First-principles data

| Compound | Symmetry | Theory | G [GPa] | Modulus of elasticity in tension [GPa] | expt. |
|---|---|---|---|---|---|
| Gd3Ga5O12 garnet | - | r2SCAN meta-GGA | 87 | 223 | shear modulus = 88 GPa (garnet, single crystal, average from measured elastic constants, Brillouin scattering), Young's modulus = 225 GPa (garnet, single crystal, average from measured elastic constants, Brillouin scattering) |
| Hf2Zr2CuHg | P4/mmm | r2SCAN meta-GGA | 49 | 128 | - |
| Mo2BC | Cmcm | DFT (PBEsol) | 201 | 504 | Young's modulus = 460 GPa (orthorhombic) |
| Ca2N3Sc2 | R-3m | r2SCAN meta-GGA | 31 | 82 | - |
| BeSiB2S6 | C2 | r2SCAN+rVV10 | 60 | 144 | - |
| Al5LaMg7 | Imm2 | r2SCAN meta-GGA | 35 | 86 | - |
| AgAsCuP3 | P21/c | r2SCAN+rVV10 | 42 | 108 | - |
| Hf2MgN4Zr | P4/mmm | r2SCAN meta-GGA | 186 | 449 | - |
| BF6NO | C2 | r2SCAN+rVV10 | 9 | 24 | - |
| BiKO6Ti2 | I4mm | r2SCAN meta-GGA | 32 | 83 | BiKO6Ti2 (alloy, P4mm): Young's modulus = 120 GPa (dynamic mechanical analysis) |
| MgSb | Pbca | r2SCAN+rVV10 | 20 | 52 | - |
| AlO6ScTe | P312 | r2SCAN meta-GGA | 103 | 260 | - |